LDA gives the Al_Pt defect in BaPt4Ge12 in Im-3, no. 204 (substitution level 1/8) a density of states within about 0.4 eV of the Fermi level of 0.461 states/eV per atom. HSE12s gives TaMo2 in I4/mmm, no. 139 a density of states within about 0.4 eV of the Fermi level of 0.378 states/eV per atom. r2SCAN predicts that the Va_Co^{×} defect (site 2 of 3) in La2Co3RuGe4 in P-4m2, no. 115 (30-atom supercell) has a density of states within about 0.4 eV of the Fermi level of 0.582 states/eV per atom, a spin polarisation near the Fermi level of 6.97 % and a largest spin moment on one atom of 0.935 μB. LDA predicts that L21 MnCo2Si has a density of states within about 0.4 eV of the Fermi level of 0.492 states/eV per atom, a spin polarisation near the Fermi level of 29.29 % and a largest spin moment on one atom of 2.838 μB. In experiments on MnCo2Si (Fm-3m), the ordered moment is 3.57 μB (Heusler, for Mn). HSE06 gives the Li_Au defect in Au2AgIn2Sn in P-4m2, no. 115 (substitution level 1/8) a density of states within about 0.4 eV of the Fermi level of 0.314 states/eV per atom. HSE06 gives the Li_Al defect in tetragonal Pt3Al in P4/mbm, no. 127 (substitution level 1/8) a density of states within about 0.4 eV of the Fermi level of 0.440 states/eV per atom. PBEsol gives Ba4Ru3O10 in Cmce, no. 64 a density of states within about 0.4 eV of the Fermi level of 0.555 states/eV per atom, a spin polarisation near the Fermi level of -3.72 % and a largest spin moment on one atom of 0.493 μB. In the lab, it shows an ordered moment of 1 μB (for Ru, neutron powder diffraction). r2SCAN predicts that Y2PdGa2 in C2/m, no. 12 has a density of states within about 0.4 eV of the Fermi level of 0.636 states/eV per atom. GFN1-xTB (tight binding) predicts that the Sb_Si defect in Ge8SiC in Imm2, no. 44 (substitution level 1/5) has a density of states within about 0.4 eV of the Fermi level of 0.173 states/eV per atom. optB88-vdW predicts that the Ni_Al^{×} defect (site 1 of 6) in Ta2NbNi3Al6 in Cm, no. 8 (36-atom supercell) has a density of states within about 0.4 eV of the Fermi level of 0.666 states/eV per atom. PBEsol gives Hf3Ti2In3 in P63/mcm, no. 193 a density of states within about 0.4 eV of the Fermi level of 1.046 states/eV per atom, a shear modulus (Hill average) of 52.16 GPa, a Young's modulus (Hill average) of 135.9 GPa, an elastic constant C11 of 195.2 GPa, an elastic constant C12 of 104.2 GPa and an elastic constant C13 of 65.97 GPa. r2SCAN+rVV10 predicts that a neutral Pt-on-Pd antisite (site 1 of 2) in CrPtPd6 in P4/mmm (32-atom cell) has a density of states within about 0.4 eV of the Fermi level of 1.238 states/eV per atom, a spin polarisation near the Fermi level of 39.79 % and a largest spin moment on one atom of 3.419 μB.